Calculated properties

With PET-OMat-S+D3(BJ) (machine-learned potential), we obtain for ZnMgY4S8 (F-43m) an E_form of -1.9 eV/atom.
With GGA-PBEsol, we obtain for 1T-TiLiS2 (P-3m1) an E_form of -1.5 eV/atom.
With GGA-PBEsol, we obtain for cubic AgK2SbCl6 (remark: doubtful: it includes the strain energy of another functional's geometry) an E_form of -1.3 eV/atom.
With vdW-DF-cx, we obtain for WNbTe4 (Cm) (remark: doubtful: it includes the strain energy of another functional's geometry) an E_form of -0.3 eV/atom.
With PET-OMAD-S (machine-learned potential), we obtain for ordered LiI0.25Cl0.75 (Pm-3m) an E_form of -1.7 eV/atom.
Calculations on GaCuS2 (Pmn21) with PBE+D3 (remark: doubtful: it includes the strain energy of another functional's geometry) yield an E_form of -0.6 eV/atom.
With optB86b-vdW, we obtain for NiPdGe2 (Pmn21) (remark: doubtful: it includes the strain energy of another functional's geometry) an E_form of -0.3 eV/atom.
With PBE+D3, we obtain for Sn4CuAu3 (C2/m) (remark: doubtful: it includes the strain energy of another functional's geometry) an E_form of -0.1 eV/atom.
Calculations on TaScC2 (R-3m) with GGA-PBE (remark: doubtful: it includes the strain energy of another functional's geometry) yield an E_form of -0.8 eV/atom.
When VO2 (P21/c) is measured, the formation enthalpy is -713.8 kJ/mol (298 K, Kubaschewski thermochemical tables). With WC, we obtain for VO2 (Pnma) (remark: doubtful: it includes the strain energy of another functional's geometry) an E_form of -2.4 eV/atom.
Calculations on KNi2In9 (P6/mmm) with LDA yield an E_form of -0.2 eV/atom.
With r2SCAN+D3(BJ), we obtain for Sn3SSe5 (Cm) an E_form of -0.5 eV/atom.
With GGA-PBEsol, we obtain for ordered Zr0.5Ti0.5Si (Pmc21) an E_form of -0.9 eV/atom.
Calculations on Cu3Au-type Rh3Hf with PET-OMat-S (machine-learned potential) yield an E_form of -0.7 eV/atom.
With r2SCAN+D3(BJ), we obtain for ordered MoSe0.75Te1.25 (Pm) an E_form of -0.4 eV/atom.
With GGA-PBEsol, we obtain for CaSnO3 (R-3) an E_form of -2.2 eV/atom.